Calculated properties

MGGAC predicts that In<sub>2</sub>GaBNP<sub>3</sub> [P1, triclinic] ((010) plane strained biaxially by +1%) has a calculated energy band gap of 0.67 eV.

r2SCAN meta-GGA predicts that Ga<sub>4</sub>As<sub>3</sub>Bi [Amm2, orthorhombic] (ordered, space group Pm) has a calculated energy band gap of 0.00 eV.

r2SCAN meta-GGA gives ZrNbGaC [P-6m2, hexagonal] (ordered P-6m2 structure with 33% unlike-atom pairs) a calculated energy band gap of 0.00 eV.

HSE06+D3(BJ) predicts that C12H8AgN5O3 [C2, monoclinic] (at 1.5 GPa) has a calculated energy band gap of 3.15 eV.

HISS predicts that La<sub>2</sub>Co<sub>4</sub>MgZn [Amm2, orthorhombic] (in the Sc<sub>2</sub>Co<sub>4</sub>MgZn lattice) has a calculated energy band gap of 0.00 eV.

HISS gives C<sub>14</sub>H<sub>14</sub>N<sub>4</sub>O<sub>6</sub> [P-1, triclinic] (+1.5% [100] uniaxial strain) a calculated energy band gap of 4.26 eV.

HSE06 hybrid DFT gives InTe2 [P-3m1] (-1% biaxial strain in the (10-10) plane) a calculated energy band gap of 0.00 eV.

WC gives Cu<sub>4</sub>SnSiS<sub>6</sub> [Cm, monoclinic] a calculated energy band gap of 0.00 eV. In the lab, Cu2Sn0.5Si0.5S3 (alloy, Cc) shows a band gap of 1.4 eV.

PBEsol0 gives La<sub>3</sub>Cu<sub>3</sub>Bi<sub>4</sub> [I-43d, cubic] a calculated energy band gap of 1.14 eV.

HSE06+D3(BJ) gives HfZr<sub>2</sub>S<sub>6</sub> [P-31m, trigonal] a calculated energy band gap of 1.71 eV.

rev-vdW-DF2 predicts that SnSSe [Pm] has a calculated energy band gap of 0.51 eV. Experiment gives SnSSe (alloy, P-3m1) a band gap of 1.59 eV (nanostructure, diffuse reflectance).

HSE06+D3(BJ) gives C10H6Tl2F4N4 [C2/m] a calculated energy band gap of 2.96 eV.

HSE06 hybrid DFT predicts that Cs2KRbS6 [Cm] has a calculated energy band gap of 2.59 eV.

LC-ωPBE predicts that MnGa<sub>2</sub>S<sub>2</sub>Se<sub>2</sub> [P1, triclinic] has a calculated energy band gap of 7.80 eV.

HSE06+D3(BJ) gives 1T-PtS<sub>2</sub> a calculated energy band gap of 1.15 eV. When it is measured, the band gap is 0.95 eV.

r2SCAN meta-GGA gives CaRhO6Br [P312] a calculated energy band gap of 0.87 eV.

evGW0@PBEsol gives C<sub>10</sub>H<sub>16</sub>N<sub>2</sub>O<sub>8</sub>Pd [P1, triclinic] (under 1 GPa) a calculated energy band gap of 5.63 eV.

r2SCAN meta-GGA gives LaSF [P4/nmm] a calculated energy band gap of 1.87 eV. Measurements on LaSF (P4/nmm) find an optical gap of 3.0 eV (tetragonal, PbFCl type, diffuse reflectance).

HSE06 hybrid DFT predicts that Hf<sub>3</sub>InP [Cmcm, orthorhombic] (+0.8% [010] uniaxial strain) has a calculated energy band gap of 0.00 eV.

HSE06 hybrid DFT gives Cs<sub>2</sub>PdS<sub>2</sub> [Cmc2<sub>1</sub>, orthorhombic] a calculated energy band gap of 2.23 eV.

PBEsol+DMFT gives Fe<sub>14</sub>CoIn [Cmmm, orthorhombic] a calculated energy band gap of 0.00 eV.

r2SCAN meta-GGA predicts that LaNiAl [P-62m, hexagonal] ((0001) plane strained biaxially by +2.4%) has a calculated energy band gap of 0.00 eV. Experimentally, unstrained LaNiAl (phase not stated) has a band gap of 0 eV (a metal, no gap).

PBEsol+DMFT predicts that FePt<sub>8</sub> [I4/mmm, tetragonal] has a calculated energy band gap of 0.00 eV.

mBEEF gives La3In2Ga [P-3m1] (+0.8% biaxial strain in the (11-20) plane) a calculated energy band gap of 0.00 eV.

DFT (PBEsol) predicts that Ag<sub>3</sub>Cu<sub>5</sub> [Cm, monoclinic] (in the Ag<sub>3</sub>Al<sub>5</sub> lattice) has a calculated energy band gap of 0.00 eV.

DFT (PBEsol) predicts that HgSb2SeSCl2 [Cm] (-1% biaxial strain in the (100) plane) (remark: doubtful: two programs disagree under PBEsol) has a calculated energy band gap of 0.62 eV.

DFT (PBEsol) gives Mo2O3 [R-3c] a calculated energy band gap of 0.00 eV.

HSE06 hybrid DFT predicts that NbWAl<sub>6</sub> [Cmmm, orthorhombic] has a calculated energy band gap of 0.00 eV.

mTASK gives hawleyite (CdS) (+2% [110] uniaxial strain) a calculated energy band gap of 2.84 eV. As measured, unstrained CdS (sphalerite, F-43m) has a band gap of 2.4 eV.

AM05 gives Fe<sub>7</sub>Sn [I4/mmm, tetragonal] (-3% [001] uniaxial strain) a calculated energy band gap of 0.00 eV.

HSE06 hybrid DFT predicts that CuTi<sub>2</sub>Sb<sub>3</sub> [P-4m2, tetragonal] (in the CuTa<sub>2</sub>Sb<sub>3</sub> lattice) has a calculated energy band gap of 0.00 eV.

DFT (PBEsol) predicts that Ca<sub>3</sub>SeO<sub>6</sub> [R-3, rhombohedral] has a calculated energy band gap of 2.92 eV.